[r²SCAN] Sn2WO5 (C2/m): calculated Kane energy parameter of the lowest vertical band-to-band transition = 0.04 eV
[HSE] KAuS (Pmma): calculated Eg = 2.1 eV
[linear response in r²SCAN] RuIrB4 (Pmm2): electron-phonon coupling constant λ (r2SCAN) = 2.76
[r²SCAN] Au3Zn (I4/mmm): mean atomic volume = 17 Å³ per atom; vs experiment: Au3Zn (Cmce): volume 16.26 Å³/atom (diffraction)
[r²SCAN] NaYGeO4 (Pnma): electronic dielectric constant = 3.07, min. optical phonon freq. (Γ point) = 76 cm-1, frequency of the highest optical mode at the Γ point (LO–TO splitting included) = 854 cm-1, lowest polar phonon frequency = 163 cm-1, Δn(0) = 0.37
[r²SCAN] CaGeO3 perovskite (Pnma): electronic part of the relative permittivity at the r²SCAN level = 4.08
[GGA-PBE] Sr2GaTaN4 (I-4): mean atomic volume = 16 Å³ per atom
[r²SCAN] Nb3PdAu (I4mm): ΔHf = -0.2 eV/atom
[GGA-PBEsol] SrZn4Al (Cmmm), wavelength: 532, thickness: 10: chroma = 2, solar absorptance of a flat surface = 31 %, visible light transmission (VLT) at 10 nm film thickness = 14 %, photon-energy span of the hyperbolic band = 0.00 eV, ΔR between polarizations at 532 nm = 7 points
[r²SCAN+rVV10] K2TlInTe4 (I-42m): magnetic moment per atom = 0.0 Bohr magnetons per atom
[isotropic Eliashberg theory in PBEsol] AgTeS (P213): Tc (isotropic Migdal–Eliashberg) = 5.4 K
[r²SCAN+rVV10] TlCuS (P4/nmm): electron DOS mass = 1.04 m0, electron effective mass in the lightest direction = 0.32 m0, largest principal value of the conduction-band effective mass tensor = 0.35 m0, vertical energy gap from the conduction band edge to the next band up = 1.16 eV, hole DOS mass = 1.74 m0, hole effective mass in the lightest direction = 0.49 m0